DFT results

Task: estimate the PBEsol result for GaCoF6 (#148).
Answer: volume 11.8 Å³/atom

Q: What does PET-OMat-S (machine-learned potential) give for ζ′-Au5Sn?
A: The volume is 18.9 Å³/atom.
In the lab, it shows a volume of 17.88 Å³/atom (diffraction).

Q: What does HLE17 give for AgAl3P2Se2 (#115) (remark: doubtful)?
A: The hole mass (harmonic mean over directions) is 1.205 m_e.

Q: What does r2SCAN give for W2RuPt (Pmmm)?
A: The bulk modulus is 316 GPa.

Task: estimate the LDA+U result for C10H10FeN4O10 (#2) (at 3 GPa).
Answer: largest spin moment on one atom 3.663 μB

Task: estimate the optB88-vdW result for LiVPtHg (#216) (on the lattice of LiVPtZn).
Answer: shear modulus (Hill average) 39.79 GPa, Young's modulus (Hill average) 113.2 GPa, elastic constant C11 259.9 GPa, elastic constant C12 237.2 GPa and elastic constant C44 85.63 GPa

Q: What does CAM-B3LYP give for chalcopyrite silver gallium telluride?
A: The theoretical band gap is 3.45 eV.
When AgGaTe2 (I-42d) is measured, the band gap is 1.32 eV (chalcopyrite, direct).

Task: estimate the MACE-MPA-0 (machine-learned potential) result for NiAg6 (#139) (remark: without LO-TO splitting).
Answer: highest zone-center phonon 175 cm-1

Task: estimate the r2SCAN result for HfGeO4 (hafnium germanate) (#88) (+4.5% shear strain between [110] and [001]).
Answer: energy relative to the unstrained cell 5.436 meV/atom and shear stress 3.687 GPa

Task: estimate the PBEsol result for SnPb2TeO4Br2 (#38) (+2.4% biaxial strain in the (100) plane).
Answer: electron effective mass 0.33 m_e

Q: What does HSE12s+SOC give for MgScIr4 (#216) (+0.5% uniaxial strain along [111])?
A: The theoretical band gap is 0.00 eV.

Q: What does r2SCAN give for ZnTe (zinc telluride) (#181) (-3.6% biaxial strain in the (11-20) plane, other dimensions held)?
A: The theoretical band gap is 1.10 eV.
Measurements on unstrained ZnTe (F-43m) find a band gap of 2.26 eV.

Task: estimate the PBEsol+SOC result for CoIr4Zn (#123).
Answer: magnetic moment 0.21 μB/atom

Q: What does vdW-DF-cx give for La8IrRuZn6 (Cmmm) (at 1 GPa)?
A: The density of states within about 0.4 eV of the Fermi level is 0.774 states/eV per atom.

Q: What does HSE06 give for Rh5Al3 (#65)?
A: The volume is 13.4 Å³/atom.

Q: What does r2SCAN give for Pt5Mn (#123) (remark: not the ground state)?
A: The elastic constant C13 is 191.9 GPa, the elastic constant C33 is 312.8 GPa, the elastic constant C44 is 74.43 GPa, the largest spin moment on one atom is 4.073 μB, the Poisson's ratio (Hill average) is 0.360 and the longitudinal speed of sound in a polycrystal is 4.187 km/s.

Q: What does r2SCAN give for In4Al2Sb3As3 (P-4m2)?
A: The lattice constant a is 4.380 Å, the lattice constant c is 18.61 Å, the density is 5.130 g/cm³, the mean distance to the nearest neighbour is 2.644 Å, the shortest distance from Sb to its first shell of neighbours is 2.662 Å and the longest distance from Sb to its first shell of neighbours is 2.795 Å.

Task: estimate the PBEsol result for Cr3Si-type triniobium aluminide (at 1.5 GPa).
Answer: volume 16.9 Å³/atom

Q: What does HSE06 give for Cr2Ir (#227) (-0.5% biaxial strain in the (001) plane)?
A: The density of states within about 0.2 eV of the Fermi level is 0.470 states/eV per atom, the energy relative to the unstrained cell is 0.946 meV/atom and the mean in-plane stress, positive in tension is -2.643 GPa.

Q: What does r2SCAN give for Fe2PtAgNi4 (#123)?
A: The density of states within about 0.2 eV of the Fermi level is 0.535 states/eV per atom, the spin polarisation near the Fermi level is -51.33 %, the largest spin moment on one atom is 3.342 μB and the orbital moment of the most magnetic element is 0.064 μB.

Q: What does r2SCAN give for ZrFeRhTl (F-43m)?
A: The volume is 16.4 Å³/atom.

Task: estimate the HSE12 result for Ru2Rh3Ag3 (#25).
Answer: density of states within about 0.2 eV of the Fermi level 0.223 states/eV per atom, spin polarisation near the Fermi level -24.04 % and largest spin moment on one atom 2.476 μB

Q: What does MACE-MPA-0+D3(BJ) (machine-learned potential) give for Y2TaNbO8 (#3)?
A: The shear modulus (Hill average) is 65.00 GPa, the Young's modulus (Hill average) is 170.3 GPa, the Poisson's ratio (Hill average) is 0.310, the longitudinal speed of sound in a polycrystal is 6.052 km/s, the transverse speed of sound in a polycrystal is 3.177 km/s and the elastic Debye temperature is 456.3 K.

Task: estimate the PBEsol result for La4Zn2In (R-3m) (remark: without LO-TO splitting).
Answer: highest zone-center phonon 144 cm-1

Q: What does r2SCAN give for Ni4SiGe3 (#6)?
A: The theoretical band gap is 0.00 eV.

Task: estimate the r2SCAN result for Ta5Ge2C3 (#166).
Answer: theoretical band gap 0.00 eV

Task: estimate the HSE06 result for Cd2Hg3S5 (R3m) (+2.4% uniaxial strain along [1-100]).
Answer: mean transverse strain -0.853 %

Task: estimate the PBEsol result for AuGeSb (#216).
Answer: density of states within about 0.2 eV of the Fermi level 0.271 states/eV per atom and mean Fermi velocity 7.773 10⁵ m/s

Q: What does SevenNet-l3i5 (machine-learned potential) give for Mn4Fe2Pd2CoNi3 (#107)?
A: The volume is 13.1 Å³/atom.

Task: estimate the HSE06 result for MgSiAsP (#5) (C2 order).
Answer: volume 22.0 Å³/atom

Task: estimate the r2SCAN-L result for FeRhPdMn (#119) (at 3 GPa).
Answer: magnetic moment 0.07 μB/atom

Q: What does r2SCAN give for YAlO3 (yttrium orthoaluminate) (#62)?
A: The hole mass (harmonic mean over directions) is 1.048 m_e.